With r²SCAN, we obtain for bixbyite scandium(III) oxide an average linear CTE at 100 K of 1.7 ppm/K, an average linear CTE at 200 K of 5.2 ppm/K, an average linear CTE at 300 K of 7.0 ppm/K, an average linear CTE at 400 K of 7.9 ppm/K, an average linear CTE at 500 K of 8.4 ppm/K and an average linear CTE at 700 K of 8.8 ppm/K. In the lab, Sc2O3 (Ia-3) shows a linear thermal expansion coefficient of 9.4 10⁻⁶/K (cubic, 298 to 1673 K). Calculations on Sc₄Ir₇Ge₆ (space group Im3̄m) with r²SCAN yield an average linear CTE at 1000 K of 9.0 ppm/K and an average linear CTE at 1300 K of 9.0 ppm/K. Calculations on H-type lanthanum disilicate with r²SCAN yield an average linear CTE at 100 K of 6.3 ppm/K, an average linear CTE at 200 K of 9.3 ppm/K, an average linear CTE at 300 K of 10.5 ppm/K, an average linear CTE at 400 K of 11.2 ppm/K, an average linear CTE at 500 K of 11.6 ppm/K and an average linear CTE at 700 K of 12.0 ppm/K. Calculations on Zn₂TeSe (space group I4̄2d) with r2SCAN+rVV10 yield an average linear CTE at 100 K of 4.1 ppm/K, an average linear CTE at 200 K of 6.9 ppm/K, an average linear CTE at 300 K of 7.6 ppm/K, an average linear CTE at 400 K of 7.9 ppm/K, an average linear CTE at 500 K of 8.0 ppm/K and an average linear CTE at 700 K of 8.2 ppm/K. Calculations on La₄CuO₇ (space group C2/m) with r²SCAN yield an average linear CTE at 1000 K of 13.2 ppm/K. With r²SCAN, we obtain for Gd₃Ga₅O₁₂ garnet an average linear CTE at 1000 K of 8.9 ppm/K and an average linear CTE at 1300 K of 9.0 ppm/K. With r²SCAN, we obtain for Mn₅SiB₂ (space group I4/mcm) an average linear CTE at 1000 K of 13.3 ppm/K and an average linear CTE at 1300 K of 13.5 ppm/K. With r²SCAN, we obtain for G-phase Zr₆Co₇Al₁₆ an average linear CTE at 100 K of 4.0 ppm/K, an average linear CTE at 200 K of 7.3 ppm/K, an average linear CTE at 300 K of 8.5 ppm/K, an average linear CTE at 400 K of 8.9 ppm/K, an average linear CTE at 500 K of 9.1 ppm/K and an average linear CTE at 700 K of 9.3 ppm/K. Calculations on CaNi4O8 (space group R-3m) with r2SCAN+U yield an average linear CTE at 200 K of 4.2 ppm/K, an average linear CTE at 300 K of 6.0 ppm/K, an average linear CTE at 400 K of 6.8 ppm/K, an average linear CTE at 500 K of 7.3 ppm/K, an average linear CTE at 700 K of 7.8 ppm/K and an average linear CTE at 1000 K of 8.1 ppm/K. With r²SCAN, we obtain for Ca2SnO4 (space group Pbam) an average linear CTE at 1000 K of 11.6 ppm/K and an average linear CTE at 1300 K of 11.7 ppm/K. Calculations on 3R-molybdenum sulfide selenide with r2SCAN+rVV10 yield an average linear CTE at 100 K of 4.8 ppm/K, an average linear CTE at 200 K of 6.9 ppm/K, an average linear CTE at 300 K of 7.7 ppm/K, an average linear CTE at 400 K of 8.0 ppm/K, an average linear CTE at 500 K of 8.1 ppm/K and an average linear CTE at 700 K of 8.3 ppm/K. Calculations on MnTe2O5 (space group Pbcn) with r2SCAN+U yield an average linear CTE at 100 K of 4.6 ppm/K, an average linear CTE at 200 K of 7.3 ppm/K, an average linear CTE at 300 K of 8.4 ppm/K, an average linear CTE at 400 K of 8.9 ppm/K, an average linear CTE at 500 K of 9.2 ppm/K and an average linear CTE at 700 K of 9.5 ppm/K. With r²SCAN, we obtain for Sn₇GeO₁₆ (space group Immm) an average linear CTE at 1000 K of 5.8 ppm/K and an average linear CTE at 1300 K of 5.9 ppm/K. Calculations on InAlP2 (space group P-4m2) with r²SCAN yield an average linear CTE at 100 K of 0.6 ppm/K, an average linear CTE at 200 K of 3.1 ppm/K, an average linear CTE at 300 K of 4.3 ppm/K, an average linear CTE at 400 K of 4.8 ppm/K, an average linear CTE at 500 K of 5.0 ppm/K and an average linear CTE at 700 K of 5.3 ppm/K. With r²SCAN, we obtain for zinc-blende AlAs (space group F-43m) an average linear CTE at 1000 K of 5.5 ppm/K and an average linear CTE at 1300 K of 5.6 ppm/K. Calculations on AlB2-type TaB2 (space group P6/mmm) with r²SCAN yield an average linear CTE at 100 K of 3.7 ppm/K, an average linear CTE at 200 K of 5.7 ppm/K, an average linear CTE at 300 K of 7.1 ppm/K, an average linear CTE at 400 K of 8.0 ppm/K, an average linear CTE at 500 K of 8.5 ppm/K and an average linear CTE at 700 K of 9.1 ppm/K. When it is measured, the linear thermal expansion coefficient is 8.4 10⁻⁶/K (293 to 1923 K). Calculations on magnesium metagermanate ilmenite with r²SCAN yield an average linear CTE at 100 K of 2.0 ppm/K, an average linear CTE at 200 K of 5.4 ppm/K, an average linear CTE at 300 K of 7.4 ppm/K, an average linear CTE at 400 K of 8.5 ppm/K, an average linear CTE at 500 K of 9.1 ppm/K and an average linear CTE at 700 K of 9.6 ppm/K. Experimentally, MgGeO3 (R-3) has a linear thermal expansion coefficient of 7.77 10⁻⁶/K (333 K, X-ray powder diffraction). Calculations on rhombohedral BiFeO3 (space group R3c) with r2SCAN+U yield an average linear CTE at 100 K of 5.8 ppm/K, an average linear CTE at 200 K of 8.0 ppm/K, an average linear CTE at 300 K of 9.0 ppm/K, an average linear CTE at 400 K of 9.5 ppm/K, an average linear CTE at 500 K of 9.8 ppm/K and an average linear CTE at 700 K of 10.0 ppm/K. In the lab, BiFeO3 (R3c) shows a linear thermal expansion coefficient of 19 10⁻⁶/K (out-of-plane, polycrystalline film under in-plane compressive stress from Si substrate, XRD lattice spacing). Calculations on Ti3GaC2 (space group P63/mmc) with r²SCAN yield an average linear CTE at 1000 K of 8.7 ppm/K and an average linear CTE at 1300 K of 8.9 ppm/K. With r²SCAN, we obtain for RuSbS (space group P2₁/c) an average linear CTE at 1000 K of 7.6 ppm/K and an average linear CTE at 1300 K of 7.6 ppm/K. Calculations on Nb₅Pd₄P₄ (space group I4/m) with r²SCAN yield an average linear CTE at 100 K of 5.4 ppm/K, an average linear CTE at 200 K of 7.9 ppm/K, an average linear CTE at 300 K of 8.7 ppm/K, an average linear CTE at 400 K of 9.0 ppm/K, an average linear CTE at 500 K of 9.2 ppm/K and an average linear CTE at 700 K of 9.4 ppm/K. Calculations on Sr₆SnO₈ (space group Fm3̄m) with r²SCAN yield an average linear CTE at 1000 K of 11.7 ppm/K and an average linear CTE at 1300 K of 11.8 ppm/K. Calculations on BiF₅ (bismuth pentafluoride) (space group I4/m) with r2SCAN+rVV10 yield an average linear CTE at 100 K of 36.0 ppm/K, an average linear CTE at 200 K of 43.0 ppm/K and an average linear CTE at 300 K of 45.0 ppm/K. With r²SCAN, we obtain for Zr₃Zn₃N (space group Fd3̄m) an average linear CTE at 1000 K of 11.9 ppm/K and an average linear CTE at 1300 K of 12.2 ppm/K.